First-principles data

Compound; Space group; Case; Theory; Remark; Result; measured
CuSnO2; P4mm; -; SevenNet-l3i5 (machine-learned potential); doubtful: it includes the strain energy of another functional's geometry; E_form -0.85 eV/atom; -
InGa2AsSb2(11-20) surface; P3m1; t_film = 4.3 Å; PBE+D3(BJ); -; conduction band minimum below the vacuum level 3.75 eV; -
Mn3AlC; Pm-3m; -; DFT (r2SCAN); -; "unit-cell edge length a 3.960 Å; theoretical density 5.449 g/cc; mean NN distance 2.144 Å; average distance d_avg from Mn to the 2 nearest atoms 1.980 Å"; a = 3.87 Å (perovskite, carbon content x about 1 to 1.2)
Ga2ScAl3B2N8; Cm; -; rev-vdW-DF2; doubtful; directionally averaged hole effective mass (harmonic mean) 1.119 mₑ; -
zinc-blende ZnTe(110) surface; -; t_film = 8.7 Å; HSE06@PBE; -; conduction band minimum below the vacuum level 3.23 eV; ZnTe (F-43m): electron affinity 3.5 eV (approximate value)
ZrN; P63/mmc; -; DFT-LDA; -; mean density of states in a window of roughly ±0.2 eV centred on EF 0.259 states/eV per atom; -
PtAgCuZn; Pmm2; v(Zn)⁰ center, supercell of 32 atoms; r2SCAN+SOC; -; mean density of states in a window of roughly ±0.4 eV centred on EF 0.339 states/eV per atom; -
GeBi2Te4; R3m; nanosheet, layer count 1; rev-vdW-DF2; -; cleavage energy Ecl 0.39 J m⁻²; -
Co6MoSi6; P6/mmm; -; DFT (PBE); -; lowest zone-center optical phonon frequency (negative if imaginary) -87.42 cm-1; -
rock-salt CaSe(001) surface; Fm-3m; t_film = 5.9 Å; PBE+D3; -; conduction band minimum below the vacuum level 2.42 eV; CaSe (Fm-3m): electron affinity 2.32 eV (temperature dependence of conductivity and thermionic emission)
cubic TiH2; -; substitutional vanadium on the Ti site, 1 of 8 replaced; DFT (PBEsol); doubtful: the average over energy may be far from the value at the Fermi level itself, and can even change the other way; mean density of states in a window of roughly ±0.4 eV centred on EF 0.495 states/eV per atom; -
In2SnPb; I-42d; -; DFT (r2SCAN); doubtful: it includes the strain energy of another functional's geometry; excess enthalpy over a mechanical mixture of I-4m2 InSn and I-4m2 InPb -5.117 meV/atom; -
Ti4Al2CN; P-3m1; -; DFT-LDA; doubtful: it includes the strain energy of another functional's geometry; E_form -1.11 eV/atom; -
HfZr4TiN6; Cm; -; r2SCAN+SOC; -; mean density of states in a window of roughly ±0.4 eV centred on EF 0.282 states/eV per atom; -
herzenbergite (SnS); -; (010) slab, t_film = 10.1 Å; hybrid DFT (HSE06); -; ionisation energy 5.44 eV; SnS (Pnma): ionisation energy 4.71 eV (single crystal, 300 K, XPS)
L12 LuPd3; -; Lu(Pd)⁰ center, supercell of 32 atoms; DFT (PBEsol); -; "average outward movement of the atoms coordinating the defect site 0.047 Å; maximum atomic displacement in the host lattice 0.190 Å"; -
SbGaSe2Te; -; nanosheet; PBE+D3(BJ); doubtful; ionisation energy 4.36 eV; -
TaNb3O10; Pm; -; DFT (PBE); -; "average distance d_avg from Ta to the 5 nearest atoms 1.938 Å; average distance d_avg from Nb to the 5 nearest atoms 1.939 Å"; -
PtNiGeSi; Pmc2_1; -; MACE-MPA-0 (machine-learned potential); -; E_form -0.45 eV/atom; -
Si2GeSn; R3m; -; DFT (PBEsol); -; E_form 0.10 eV/atom; -
PtPdSi; Amm2; Pd(Si)⁰ center (next to 4 Pd and 5 Pt), 36-atom simulation cell, with respect to the elemental phases; r2SCAN+rVV10; doubtful: it includes the strain energy of another functional's geometry; E_form 2.68 eV; -
fcc Hf; -; H(i)⁰ center, 27-atom simulation cell, with respect to the elemental phases; DFT (PBEsol); -; E_form -0.73 eV; -
LiCr3O8; Pnnm; Mg(Li) center, 1 of 4 replaced; DFT (PBEsol); "not the ground state; doubtful: the cells may be in different spin or electronic states, so their differences needn't come from the stated change"; "net magnetic moment of the simulation cell (spin only) 11.02 μ_B; highest spin moment of any atom 2.028 μ_B"; -
PbSi5C6; P31m; -; DFT-LDA; doubtful: it includes the strain energy of another functional's geometry; E_form 0.08 eV/atom; -
NaMnP; P4/nmm; -; DFT (PBEsol); -; net magnetic moment μ 0.42 Bohr magnetons per atom; -
HfSSe; P21/m; sheet, 1 layer; r2SCAN+D3(BJ); -; "mean NN distance 2.574 Å; out-of-plane distance between the outermost atoms 3.171 Å; unit-cell edge length a 3.691 Å; cell length b 6.380 Å"; -
Al5Cu4Ni; C2/m; -; SevenNet-0 (machine-learned potential); -; volume per atom 13.7 Å3/atom; -
ZrPtS2Se2; Pm; nanosheet, layer count 1; DFT-LDA; doubtful; ionisation energy 5.43 eV; -
ZrTiSi2; P2_1/m; v(Si)⁰ center (next to 2 Si, 3 Ti and 4 Zr), supercell of 32 atoms; DFT (r2SCAN); -; mean density of states in a window of roughly ±0.4 eV centred on EF 0.471 states/eV per atom; -
AlNbO4; Pnc2; -; DFT (r2SCAN); doubtful; conduction-band effective mass 3.26 mₑ; -
MgZnSi2O6; R3; -; DFT (PBE); -; "longitudinal acoustic velocity (polycrystalline average) 8.688 km s⁻¹; vt (polycrystal) 4.820 km s⁻¹; Debye temperature from elastic constants 766.6 K"; -
LuThAl6; P-6m2; -; DFT (PBEsol); -; "mean density of states in a window of roughly ±0.4 eV centred on EF 0.338 states/eV per atom; Hill shear modulus 47.80 GPa; aggregate Young's modulus Y (VRH) 120.8 GPa; highest zone-center phonon frequency of the computed cell 328.4 cm-1; Voigt-Reuss-Hill Poisson ratio ν_VRH 0.264; longitudinal acoustic velocity (polycrystalline average) 4.979 km s⁻¹"; -